How well do first-principles methods describe Ba5Eu8Zn4O21 (I4/m)?

Volume
- calculated, DFT (r2SCAN): 14.83 Å³/atom
- lab: 14.84 Å³/atom (diffraction)